{"formula": "o-hafnia", "sg": "Pca21, #29", "case": "under uniaxial strain of -3% in the [010] direction, other dimensions fixed", "xc": "DD-RSH-CAM", "calculated minimum direct band gap [eV]": 7.202, "experiment": "unstrained HfO2 (monoclinic, P21/c): smallest direct gap 5.61 eV (powder, 300 K, diffuse reflectance)"}
{"formula": "ordered Cd0.625Hg0.125Zn0.25S", "sg": "P3m1, #156", "case": "lattice fixed to that of Cd5HgZn2Se8", "xc": "HSE06", "calculated minimum direct band gap [eV]": 1.454}
{"formula": "CsMgN3O6", "sg": "R3", "xc": "HSE06", "calculated minimum direct band gap [eV]": 4.742}
{"formula": "ordered CaSn0.5Ge0.5Se2", "sg": "P2/m, #10", "case": "ε_biax = -0.75% in the (001) plane", "xc": "DD-PBE0", "calculated minimum direct band gap [eV]": 1.482}